DFT results

Compound; Space group; Case; Functional; Remark; Result; measured
aluminum arsenate (AlAsO4); I-4; -3% axial strain in the [001] direction; GW (G₀W₀@PBE); -; computed min. direct gap 7.720 eV; -
Ni3Fe; I4/mmm; -0.75% axial strain in the [110] direction; EAM (force field); -; "strain energy per atom 0.901 meV atom⁻¹; uniaxial stress σ (positive in tension) -3.766 GPa"; -
La2Sc2InN5; C2/m; -; PET-OMat-S (machine-learned potential); -; lowest zone-center optical phonon frequency (negative if imaginary) -142.4 cm-1; -
K2TeCl3Br3; R3m; -; DFT-LDA; doubtful: it includes the strain energy of another functional's geometry; formation energy per atom -1.3 eV/atom; -
C54-titanium disilicide; -; +2.4% axial strain in the [100] direction; PET-OMAD-S (machine-learned potential); -; volume per atom 14 A^3/atom; unstrained TiSi2 (Fddd): volume 14.14 Å³/atom (diffraction)
Sr2ZrTiO6; Fm-3m; -; PBE0; -; computed bandgap 4.8 eV; -
In4Ga4S3Se5; P3m1; -; PBE+D3(BJ); -; "lattice parameter a 3.831 Å; c 32.34 Å; calculated density 4.967 g/cm^3; mean nearest-neighbour (NN) spacing 2.525 Å"; -
Li2Ca2AsSb; P4mm; -; PET-OMAD-S (machine-learned potential); -; volume per atom 29 A^3/atom; -
CdGeH3F3; Pmmm; -; SevenNet-l3i5 (machine-learned potential); without LO-TO splitting; maximum zone-center phonon frequency (no LO-TO splitting) 1153 cm-1; -
Ti2GaAl; Cmmm; uniaxial strain ∥ [010]: +1.5%, transverse dimensions constant; PET-OMat-S (machine-learned potential); -; lowest zone-center optical phonon frequency (negative if imaginary) 123.5 cm-1; -
δ-hafnium nitride; -; -; DFT (PBE); -; "density of states within about 0.2 eV of the Fermi energy 0.316 states/eV per atom; Fermi-surface average of vF 10.52 10⁵ m/s"; -
WMoIrCu; Pmm2; -; DFT (PBE); doubtful: it includes the strain energy of another functional's geometry; formation energy per atom 0.0 eV/atom; -
silicon carbide (SiC); Pmm2; -; DFT (PBEsol); -; density of states within about 0.2 eV of the Fermi energy 0.146 states/eV per atom; -
CuCo2CrO4; C2/m; under biaxial strain of +1% in the (001) plane, other dimensions fixed; DFT-LDA; -; total magnetic moment per atom 0.5 μB/atom; -
WMo; Ama2; -1.2% axial strain in the [010] direction; PET-OMat-S (machine-learned potential); -; "strain energy per atom 1.845 meV atom⁻¹; uniaxial stress σ (positive in tension) -3.020 GPa"; -
Ni4GeSi3; Pm; -3% isotropic strain within the (001) plane; MACE-MPA-0 (machine-learned potential); -; "strain energy per atom 17.87 meV atom⁻¹; ⟨σ∥⟩ (tension positive) -7.869 GPa"; -
As2SeS2; -; two-dimensional structure; DFT (PBE); -; VBM depth below vacuum 5.7 eV; -
Nb4CN3; Pmm2; external pressure of 3 GPa; DFT (PBE); -; "lattice parameter a 2.976 Å; length of lattice vector b 5.723 Å; c 5.144 Å; calculated density 8.067 g/cm^3; mean nearest-neighbour (NN) spacing 2.226 Å; d_min(Nb–first shell) 2.220 Å"; -
Pb2ZrTiO6; Amm2; +2% uniaxial strain along [010]; DFT (PBE); -; "longest Pb–neighbour distance in the first coordination sphere 3.054 Å; strain averaged over the two transverse directions -1.296 %"; -
ZrSnSe4; P-3m1; -1.2% isotropic strain within the (0001) plane; PBE+D3(BJ); -; lattice strain perpendicular to the (0001) planes 0.739 %; -
InGaSe2; R3m; -; HSEsol; -; computed min. direct gap 1.010 eV; -
Mn3Co3S8; R-3m; -; DFT (PBE); -; volume per atom 16 A^3/atom; -
HfZr3; P-6m2; -; DFT-LDA; -; volume per atom 22 A^3/atom; -
Zn3Sb2S2Cl8; C2/m; -; DFT (PBEsol); -; average Sb-site bond length (7 nearest neighbors) 2.807 Å; -
TiReS3Se; P3m1; -; PET-OMat-S (machine-learned potential); doubtful: it includes the strain energy of another functional's geometry; formation energy per atom -0.7 eV/atom; -
Pt7Sb; Fm-3m; -; DFT (PBE); doubtful; density of states within about 0.2 eV of the Fermi energy 1.079 states/eV per atom; -
cubic strontium titanate; -; -; WC; -; computed min. direct gap 2.201 eV; smallest direct gap 3.77 eV (cubic perovskite, single crystal, 300 K, spectroscopic ellipsometry)
K4Cl3Br; R-3m; -; PBE+D3; -; "hole eff. mass (directional harmonic avg.) 2.331 mₑ; polycrystalline shear modulus in the Voigt-Reuss-Hill approximation 8.54 GPa; polycrystalline Young's modulus (Hill) 21.51 GPa; stiffness matrix element C11 25.61 GPa; stiffness matrix element C12 8.27 GPa"; -
InGaP2; Pmn21; -1% uniaxial strain along [100]; DFT (PBEsol); -; volume per atom 22 A^3/atom; -
AuCu3OS; R3m; -; DFT (PBE); without LO-TO splitting; maximum zone-center phonon frequency (no LO-TO splitting) 572 cm-1; -
Ba2Sb; I4/mmm; -; DFT (PBEsol); -; "calculated density 5.364 g/cm^3; mean nearest-neighbour (NN) spacing 3.518 Å; lattice parameter a 5.114 Å; c 18.77 Å; average distance from the Ba site to its first coordination shell 3.627 Å"; density 5.23 g/cm³ (La2Sb type, X-ray diffraction), a = 5.22, c = 18.46 Å (La2Sb type, X-ray diffraction)
Cd6HgTe7; R3m; -3% axial strain in the [0001] direction; RPBE; -; "strain energy per atom 4.395 meV atom⁻¹; uniaxial stress σ (positive in tension) -1.215 GPa"; -